Computed values

When HfGe2 [P6222] is calculated with r2SCAN, the cell volume per atom is 18 Å³ per atom. In experiments on HfGe2 (Cmcm), the volume is 18.03 Å³/atom (diffraction).
When SrCu2O2 [I41/amd] is calculated with r2SCANh, the net magnetization is 0.0 μ_B/atom.
We ran r2SCAN, for one domain at 0 K on La₃BiSe₆ [Cmc2₁] and found that its absolute value of the piezoelectric charge constant d33 along the c axis is 13.4 pC/N.
When Sr₂Co(SO₃)₃ [P1̄] is calculated with r2SCAN+U, from the elastic constants, the polycrystalline longitudinal sound velocity is 4.63 km s⁻¹, the shear-wave speed in the polycrystal is 2.49 km s⁻¹ and the elastic Debye temperature is 337 K.